Calculated properties

compound & space group & system & theory & total magnetic moment per atom [Bohr magnetons per atom] & experimental value \\
\hline
monoclinic AgCuCo2F6 & P21/m & - & DFT (r2SCAN) & 0.00 & - \\
MnFeAl2 & P4/mmm & -1.5% uniaxial strain along [100] & optB86b-vdW & 0.60 & unstrained MnFeAl2 (alloy, Pm-3m): saturation moment per atom = 0.4725 μB (5 K, vibrating sample magnetometry) \\
FeNiB2 & Amm2 & -1.5% biaxial strain in the (001) plane & DFT (PBEsol) & 0.23 & - \\
monoclinic VPtS4 & P2/m & - & LAK & 0.18 & - \\
orthorhombic Fe2AlB2 & Cmmm & - & AM05 & 0.47 & saturation moment per atom = 0.5 μB (orthorhombic AlFe2B2 type, powder, SQUID magnetometry) \\
monoclinic ZrW4Ti3Si8 & Pm & uniaxial [100] strain of -0.75% & DFT (r2SCAN) & 0.03 & - \\
NdLaBr4 & - & two-dimensional crystal, +3% in-plane biaxial strain & DFT (PBEsol) & 0.71 & - \\
orthorhombic VMn3O8 & Pmmm & biaxially strained by +1% in the (010) plane & DFT-LDA & 0.28 & - \\